First-principles data

Q: What does r2SCAN give for monoclinic Dy2Rh3Si5 (C2/c) (remark: 4f levels left out)?
A: The calculated bandgap energy is 0.0 eV.

Q: What does HSE06 give for Rb3Ag2HgCl9 (P-3m1)?
A: The calculated bandgap energy is 0.0 eV.

Q: What does r²SCAN+rVV10 give for orthorhombic La3RhSb (Pnma)?
A: The calculated bandgap energy is 0.0 eV.

Task: estimate the r²SCAN+rVV10 result for triclinic C24H22N4O6 (P-1).
Answer: calculated bandgap energy 2.0 eV

Q: What does HSE06 give for Ba4AlIr2O10 (Cmc21)?
A: The calculated bandgap energy is 1.2 eV.

Q: What does r²SCAN+rVV10 give for rhombohedral RbNaLiSb (R3m)?
A: The calculated bandgap energy is 0.5 eV.

Task: estimate the HSE06 result for TlBi(CO3)2 (C2/c).
Answer: calculated bandgap energy 5.1 eV

Q: What does r2SCAN give for orthorhombic YbCO3 (Pmmn)?
A: The calculated bandgap energy is 1.0 eV.

Q: What does HSE06 give for Na3Bi2NpSe6 (C2/m)?
A: The calculated bandgap energy is 2.2 eV.

Q: What does HSE06 give for monoclinic Cs2RbEuF6 (P2_1/c)?
A: The calculated bandgap energy is 5.3 eV.

Q: What does HSE06 give for tetragonal LaScMgSn2 (I-4m2)?
A: The calculated bandgap energy is 0.0 eV.

Task: estimate the HSE06 result for cubic LaMnO3.
Answer: calculated bandgap energy 0.0 eV
Experimentally, LaMnO3 (orthorhombic perovskite, Pnma) has a band gap of 1.3 eV.